Calculations on NbGe2O6 (space group No. 162) with TPSS (remark: doubtful: it includes the strain energy of another functional's geometry) yield a formation energy from the elements of -1.9 eV/atom. Calculations on YLuTi2O6 (space group P-3m1) with MACE-MPA-0 (machine-learned potential) yield a cell volume per atom of 13 Å³/atom. With HSE06, we obtain for Ni2GeO4 (space group Fd-3m) (at 7.5 GPa) a cell volume per atom of 10 Å³/atom. With PBEsol, we obtain for gahnite (zinc aluminate) (under biaxial strain of +2.4% in the (111) plane) a cell volume per atom of 10 Å³/atom. Experiment gives unstrained ZnAl2O4 (Fd-3m) a volume of 9.44 Å³/atom (diffraction). Calculations on VNi7Ge2 (space group No. 139) (P = 4 GPa) with r2SCAN yield a unit-cell parameter a of 3.539 Å, a cell parameter along the c axis of 19.19 Å, a mass density of 8.391 g/cm3, an average distance from each atom to its closest neighbor of 2.371 Å, a minimum first-shell coordination distance d_min of Ni of 2.333 Å and a maximum first-shell Ni–neighbour separation r_max of 2.502 Å. Calculations on Fe3Mn2Pt4Ag3 (space group No. 10) with PBEsol yield a cell volume per atom of 14 Å³/atom. Calculations on 21R-silicon carbide (space group No. 160) (P = 6 GPa) with r2SCAN yield a cell volume per atom of 10 Å³/atom. Experiment gives SiC (P3m1) at ambient pressure a volume of 10.33 Å³/atom (diffraction). With r2SCAN, we obtain for Sc4As2PSe (space group P4/mmm) a bulk modulus B_0 of 96 GPa. With PBEsol, we obtain for Sr2ZrTiO6 (space group No. 99) a cell volume per atom of 13 Å³/atom. With MACE-MPA-0 (machine-learned potential), we obtain for FeCo5Cd2 (space group No. 139) a cell volume per atom of 14 Å³/atom. With r2SCAN, we obtain for ZnSnBi2 (space group No. 225) a cell volume per atom of 27 Å³/atom. Calculations on TiFePtZn (space group No. 216) with LDA (remark: doubtful: it includes the strain energy of another functional's geometry) yield a formation energy from the elements of -0.6 eV/atom.